Calculated properties

When tetragonal AgInTe₂ (P4/mmm) is calculated with PET-MAD-S 1.6 (machine-learned potential), the Debye temperature from elastic wave velocities is 202.8 K. In the lab, AgInTe2 (chalcopyrite, I-42d) shows a Debye temperature of 156 K (calorimetric, 0 K value, low-temperature specific heat). When half-Heusler MgCuBi (F-43m) is calculated with PBEsol+SOC (remark: without LO-TO splitting), the highest Γ-point phonon frequency is 193 cm-1. When orthorhombic TiTaGe₄ (F222) (ε_biax = +1% in the (100) plane) is calculated with GGA-PBE, the density of states within about 0.2 eV of the Fermi energy is 0.358 states/eV per atom, the strain energy is 2.824 meV per atom and the mean biaxial stress (tension positive) is 2.870 GPa. When cubic SrHfO₃ (Pm-3m) is calculated with GGA-PBEsol (remark: doubtful), the hole effective mass (harmonic mean over directions) is 1.216 m_0. We ran r²SCAN+rVV10 on tetragonal PbMgS₂ (I4/mcm) and found that its calculated minimum vertical band gap is 0.300 eV. When cubic PbZrO₃ (Pm-3m) is calculated with LAK (remark: doubtful: it includes the strain energy of another functional's geometry), the formation energy from the elements is -2.81 eV per atom. When orthorhombic Ca₂OF₂ (Cmmm) is calculated with GGA-PBEsol (remark: without LO-TO splitting), the highest Γ-point phonon frequency is 580 cm-1. When tetragonal Pb₂ZrTiO₆ (I4mm) is calculated with PBEsol+U, the calculated VBM–CBM gap is 2.30 eV. We ran PET-OMat-S (machine-learned potential) on monoclinic Cd₄N₆ICl (C2) (remark: doubtful: it relaxed to a cell whose proportions differ from the given one's by over 8%) and found that its wavenumber of the lowest-lying optical phonon at the Brillouin zone centre (negative if imaginary) is 13.69 cm-1. When cubic perovskite BaNbO₃ (Pm-3m) is calculated with AM05, the volume is 13.6 Å^3/atom. As measured, it has a volume of 13.18 Å³/atom (diffraction). When tetragonal Sr₃ScNbO₇ (I4mm) is calculated with GGA-PBE, the hole effective mass (harmonic mean over directions) is 1.536 m_0. We ran LDA on a nanosheet of PbSnI₆ (in-plane εxx = εyy = +4.8%) and found that its ionization potential (IP) is 6.57 eV. We ran EAM (force field) on orthorhombic Fe₄Co₅Ni (Cmmm) (remark: without LO-TO splitting) and found that its highest Γ-point phonon frequency is 321 cm-1. When GeSiO4 (C2) (C2 order with 75% unlike pairs) is calculated with HSE, the calculated VBM–CBM gap is 6.08 eV. We ran GGA-PBEsol on high-temperature cubic BaSO₄ and found that its calculated minimum vertical band gap is 4.586 eV. We ran r²SCAN+rVV10 on tetragonal Mn₂Fe₂PtNi₅ (P4mm) (+1% uniaxial deformation along [001], cell otherwise fixed) and found that its density of states within about 0.2 eV of the Fermi energy is 0.745 states/eV per atom, its near-EF spin polarization is -61.10 % and its maximum spin magnetic moment on a single atom is 3.677 Bohr magnetons. We ran GGA-PBEsol on orthorhombic Co₃NiSi₂ (Amm2) and found that its crystal density is 7.738 g/cm³, its mean nearest-neighbour distance is 2.271 angstrom, its length of lattice vector a is 3.949 angstrom, its b-axis lattice constant is 2.664 angstrom, its lattice parameter c is 11.90 angstrom and its Si-site bond length averaged over the 14 nearest neighbours is 2.540 angstrom. When rhombohedral Sb (R-3m) (ε_biax = -3% in the (10-10) plane) is calculated with vdW-DF-C09 (remark: doubtful: this method may have relaxed the cell to another structure than the given one), the density of states within about 0.2 eV of the Fermi energy is 0.102 states/eV per atom, the strain energy is 4.624 meV per atom and the mean biaxial stress (tension positive) is -1.134 GPa. When tetragonal Sn₂ZrTiO₆ (P4mm) is calculated with SevenNet-l3i5 (machine-learned potential), the wavenumber of the lowest-lying optical phonon at the Brillouin zone centre (negative if imaginary) is -91.23 cm-1. We ran GGA-PBE on rhombohedral Na₂TaNbO₆ (R-3) (remark: doubtful) and found that its hole effective mass (harmonic mean over directions) is 3.591 m_0. We ran GGA-PBE on InGaMgO4 (R3m) and found that its calculated VBM–CBM gap is 1.93 eV. When trigonal CuCdInO₃ (P3m1) (at 15 gigapascals) is calculated with r²SCAN, the relative change in volume ΔV/V0 is -8.946 %. When orthorhombic LiGe₃O₄ (Cmmm) (at 20 gigapascals) is calculated with LDA, the density of states within about 0.2 eV of the Fermi energy is 0.190 states/eV per atom. When rhombohedral EuMnO₂ (R-3m) is calculated with GGA-PBE (remark: not the ground state), the net magnetization is 2.87 μB/atom.